Calculated properties

According to DFT (PBE), CuAu-ordered Ga₀.₅Al₀.₅As has an average volume per atom of 23.7 A^3/atom.
According to PBE+U, the iron aluminum oxide Fe₂AlO₄ (R3m, no. 160) has a largest on-site spin moment of 4.300 μB.
According to PBE+D3(BJ), TiS3 (P21/m) (+0.75% biaxial strain in the (001) plane) (remark: doubtful: the gap is so narrow that the bands may be inverted) has a hole effective mass (harmonic mean over directions) of 0.716 m_e. Experiment gives unstrained TiS3 (P21/m) a hole mass of 0.95 m_e (along b, nano-ARPES).
At the DFT (PBEsol) level, the barium aluminum hafnium oxide BaAl₂HfO₆ (R3, no. 146) shows a hole effective mass (harmonic mean over directions) of 1.231 m_e.
According to DFT (PBE), PbAs₂S₄ (Pnma, no. 62) (at 3 GPa) has a hole effective mass (harmonic mean over directions) of 0.665 m_e.
At the MACE-MPA-0 (machine-learned potential) level, the cesium gold indium iodide Cs₂AuInI₆ (Pmn2₁, no. 31) (remark: without LO-TO splitting) shows a highest Γ-point phonon frequency of 175 cm⁻¹.
According to DFT (PBEsol), ordered Hf₀.₇₅Zr₀.₂₅N (Cmmm, no. 65) has a bulk elastic modulus of 280 GPa.
According to DFT (PBEsol), the strontium ruthenium oxide SrRuO₃ (Cmcm, no. 63) (at 10 GPa) has a calculated band-gap energy of 0.00 eV. When SrRuO3 (Pnma) at ambient pressure is measured, the band gap is 0 eV (a metal, no gap).
According to DFT (PBE), the cobalt telluride Co₃Te₄ (Fd-3m, no. 227) (+1% biaxial strain in the (001) plane) has a D_calc of 7.687 g/cm³, a mean nearest-neighbour (NN) spacing of 2.470 Å, a shortest Te–neighbor distance in the first coordination shell of 2.433 Å, a maximum first-shell bond length around tellurium of 2.573 Å and a strain along the (001) plane normal of -1.080 %.
At the DFT (PBE) level, TiW2HfSi4 (Pmm2) (+2.4% biaxial strain in the (001) plane) shows an electronic DOS in a window of about ±0.2 eV centered on the Fermi energy of 0.421 states/eV per atom.
At the DFT (r2SCAN) level, TaNb₃Si₂C₆ (P3m1, no. 156) shows an electronic DOS in a window of about ±0.4 eV centered on the Fermi energy of 0.341 states/eV per atom.
At the DFT (PBE) level, Co2Ni2SiGe (P-6m2) (at 2 GPa) shows a cell parameter a of 3.951 Å, a lattice parameter c of 4.972 Å, a D_calc of 8.302 g/cm³, a mean nearest-neighbour (NN) spacing of 2.335 Å, a shortest Co–neighbor distance in the first coordination shell of 2.281 Å and a maximum first-shell bond length around cobalt of 2.608 Å.